Simulation summary

We ran DFT-HSE06 on SnSi3Ge4 in Amm2 (biaxially strained by +2.4% in the (001) plane) and found that its calculated band-gap energy is 0.54 eV.
When GeBi4Te7 in P-3m1 is calculated with GFN1-xTB (tight binding), the average volume per atom is 28.9 Å3/atom.
When SnZrS2Se2 in P2/m is calculated with PBE+D3(BJ), the a-axis lattice constant is 5.895 angstrom, the unit-cell parameter b is 3.697 angstrom, the c-axis length is 6.483 angstrom, the calculated density is 5.080 g cm⁻³, the average nearest-neighbor distance is 2.619 angstrom and the conventional-cell β is 91.85 °.
We ran DFT-PBE on InScN2 in P4/mmm (remark: without LO-TO splitting) and found that its highest phonon wavenumber at q = 0 (without LO–TO splitting) is 494 cm^-1.
We ran GW (G0W0 from PBE) on AsTaO4 in Cmmm and found that its calculated band-gap energy is 1.92 eV.
In the lab, unstrained SnZnO3 (R-3) shows an optical gap of 3.7 eV (at an unstated temperature, by optical absorption). When SnZnO3 in C2/m (uniaxial strain ε = +3% along [001]) is calculated with HSE06@PBE, the calculated direct gap Eg,dir is 2.405 eV.
When NbSiC2 in P3m1 (-1.2% uniaxial strain along [0001]) is calculated with DFT-r2SCAN, the near-Fermi-level density of states (DOS, window half-width ≈ 0.4 eV) is 0.200 states/eV per atom, the total energy per atom referenced to zero strain is 2.302 meV/atom and the uniaxial stress (tension positive) is -4.703 GPa.
When MnCuO2 in P-1 (1.5 GPa) is calculated with DFT-r2SCAN, the electron band mass is 1.00 m_e.
Measurements on unstrained CsBr (Pm-3m) find a band gap of 7.3 eV. We ran DFT-HSE06 on B2 CsBr (in the CsCl lattice) and found that its calculated direct gap Eg,dir is 5.961 eV.
We ran DFT-PBE on ZnCaPI in R3m and found that its calculated density is 3.755 g cm⁻³, its average nearest-neighbor distance is 2.726 angstrom, its a-axis lattice constant is 4.097 angstrom, its c-axis length is 24.03 angstrom and its average nearest-neighbor distance at the 6-coordinate P site is 2.707 angstrom.
We ran DFT-PBEsol on Ta5O12 in C2 and found that its calculated band-gap energy is 0.00 eV.
We ran HSE06@PBE on InAlGaB5N8 in Pm (biaxially strained by -0.75% in the (001) plane) and found that its calculated band-gap energy is 3.95 eV.